Computed values

[DFT-r2SCAN] niccolite (AsNi): atomic volume = 14 A^3/atom; vs experimental value: volume = 14.07 Å³/atom (diffraction)
[optB88-vdW] TiSnTaS6, sheet: E_f = -1.0 eV atom⁻¹
[DFT-PBE] LaO₃Y in P3m1, under uniaxial strain of +1.2% in the [11̄00] direction (remark: without LO-TO splitting): highest optical phonon frequency at Γ = 479 cm-1
[DFT-r2SCAN] IrCu2Al3 in Fmm2, at 6 GPa: calculated energy gap = 0.0 eV
[DFT (LDA)] Cu₃PtSn₄ in P2/m, +2% (010) biaxial strain, out-of-plane dimension fixed: near-Fermi-level density of states (DOS, window half-width ≈ 0.2 eV) = 0.347 states/eV per atom, energy relative to the unstrained structure = 10.70 meV per atom, mean in-plane normal stress in the tension-positive convention = 4.340 GPa
[DFT-PBE] GeN₂OSi in P2₁: calculated minimum direct band gap = 3.616 eV
[DFT-PBE] cubic perovskite BaO₃Ti, +2% (001) biaxial strain, out-of-plane dimension fixed: calculated energy gap = 1.6 eV; vs experimental value: unstrained BaO3Ti (Pm-3m): band gap = 3.41 eV (thermal gap from high-temperature equilibrium conductivity (above 600 C), conductivity minimum vs PO2)
[DFT-r2SCAN] B2 MgPd: K0 = 104 GPa
[DFT (LDA)] SiGe in Ama2 (remark: without LO-TO splitting): highest optical phonon frequency at Γ = 472 cm-1; vs experimental value: Si0.5Ge0.5 (diamond-type random alloy, Fd-3m): highest zone-centre phonon = 490 cm⁻¹ (film, 300 K, Raman scattering)
[DFT (LDA)] NiO₄S in Cmcm: maximum site-projected spin moment = 1.602 μB; vs experimental value: ordered moment = 2.1 μB (orthorhombic, for Ni, 4.2 K)
[DFT-r2SCAN] Ga₅InN₆ in P3m1, +3% (0001) biaxial strain, out-of-plane dimension fixed: calculated energy gap = 1.0 eV
[SevenNet-l3i5 (machine-learned potential)] Ag₃Pd₃Sn₂ in Pmm2: Voigt–Reuss–Hill shear modulus = 24.13 GPa, E_VRH = 67.61 GPa, VRH Poisson's ratio = 0.401, polycrystalline longitudinal elastic wave velocity vl = 3.760 km/s, polycrystalline shear wave velocity = 1.528 km/s, θD from elastic constants = 197.7 K